Calculated properties

At the r2SCAN meta-GGA level, Ti2PdNiSi4 (Pm, no. 6) (lattice parameters set to Hf2PdNiSi4 values) shows a reflectance at 589 nm of 52.89 %, a RI at 589 nm of 3.452, an Im(ñ) at 589 nm of 3.080, a RI at 193 nm of 1.385 and an Im(ñ) at 193 nm of 2.522.

At the HSE06 hybrid DFT level, K4Li2AlGaP4 (I222, no. 23) (under 8 GPa) shows a longest Ga bond length in the first coordination shell of 2.376 Å and a relative change in volume ΔV/V0 of -15.71 %.

At the r2SCAN meta-GGA level, ordered Cs0.5Rb0.5F2 (Cmmm, no. 65) shows an average volume per atom of 20 Å3/atom.

According to vdW-DF-C09, MgZr4N5 (Immm, no. 71) has a mean density of states in a window of roughly ±0.2 eV centred on EF of 0.248 states/eV per atom.

According to rVV10, C6H4INO (P21, no. 4) (remark: doubtful) has a harmonic mean of the directional hole effective masses of 3.572 m0.

According to EAM (force field), L10 PdAu (P4/mmm) has an E − E(R-3m ordering) of -10.60 meV atom⁻¹.

At the r2SCAN meta-GGA level, BaAg2SiO3Se (Cmm2, no. 35) (under biaxial strain of -1% in the (100) plane) shows an E_strain of 1.001 meV atom⁻¹ and an average of the two in-plane principal stresses (tension taken as positive) of -0.906 GPa.

Experimentally, unstrained GdBi2O4Cl (P4/mmm) has a volume of 16.75 Å³/atom (diffraction). According to DFT (PBEsol), GdBi2O4Cl (P4/mmm) (-1% biaxial strain in the (001) plane) has an average volume per atom of 16 Å3/atom.

According to PET-OMat-S (machine-learned potential), Y5S6 (C2/m, no. 12) has an average volume per atom of 23 Å3/atom.

At the DFT (PBEsol) level, Ca2SrCuO4 (Cmmm, no. 65) (lattice parameters set to Ca2CdCuO4 values) shows a calculated energy gap of 0.0 eV.

At the PET-OMat-S (machine-learned potential) level, La3Ni2Ge2 (Immm, no. 71) shows a formation energy of -0.7 eV/atom.

According to HSE06+D3, PbH3Br (Cmc21, no. 36) has a calculated Eg^dir of 4.423 eV and a harmonic mean of the directional hole effective masses of 1.241 m0.

At the HSE06 hybrid DFT level, Sc3GaAl4N8 (Cm, no. 8) ((010) biaxial strain, ε∥ = +2%, ε⊥ = 0) shows a mean distance to the closest neighbouring atom of 1.955 Å, a d_min(Ga–first shell) of 1.941 Å and a longest Ga bond length in the first coordination shell of 2.062 Å.

At the SevenNet-0 (machine-learned potential) level, NiAgCu6 (P2/m, no. 10) (under 5 GPa) shows an average volume per atom of 12 Å3/atom.

According to DFT-LDA, GeSnO2I2 (P4mm, no. 99) has a mean density of states in a window of roughly ±0.2 eV centred on EF of 0.362 states/eV per atom.

At the BEEF-vdW level, TaMnPd2 (I4/mmm, no. 139) (remark: not the ground state) shows a mean density of states in a window of roughly ±0.2 eV centred on EF of 0.714 states/eV per atom, an average band velocity magnitude at EF of 4.087 10⁵ m/s, a spin polarisation of the electronic states near the Fermi level of -51.26 % and a largest single-site spin moment (m_max) of 3.063 Bohr magnetons.